| Compound | Space group | Case | Method | Calculated band gap [eV] | experiment |
|---|---|---|---|---|---|
| RbRuS2 | C2/c | at 4.5 GPa | LDA | 0.00 | - |
| SnSiO₄ | P312 | P312 ordering, 12% unlike pairs | rSCAN | 2.76 | - |
| MgNi2 | Pnma | - | HSE06 | 0.00 | - |
| Ta2Nb7 | C2/m | at 2 GPa | HSE06 | 0.00 | - |
| In₅BiSe₉ | Cm | - | r²SCAN+D3(BJ) | 1.04 | - |
| SO3 | P-421c | at 1 GPa | HSE06+D3(BJ) | 7.63 | - |
| TaNbC2 | P-6m2 | at 10 GPa | WC | 0.00 | - |
| triclinic tetrathiafulvalene (C₆H₄S₄) | - | - | MGGAC | 2.21 | - |
| W₃MoCu₂Co₁₀ | P4/mmm | pressurized to 5 GPa | PBEsol+DMFT | 0.00 | - |
| SrTiH₄ | R3̄m | pressurized to 6 GPa | PBEsol+DMFT | 0.00 | - |
| MgPtGa | P6₃/mmc | - | HSE06 | 0.00 | - |
| C₃H₅N₉ | P1̄ | - | HSEsol | 4.57 | - |
| K₂Ag₂TiS₄ | P1 | - | HSE06 | 1.19 | - |
| thortveitite-type indium digermanate | - | - | r²SCAN | 2.68 | band gap = 4.43 eV |
| SrCuSF | P4/nmm | - | GW (G0W0 from r²SCAN) | 2.77 | band gap = 3.1 eV |
| ZrCrW | P4̄m2 | - | PBEsol | 0.00 | - |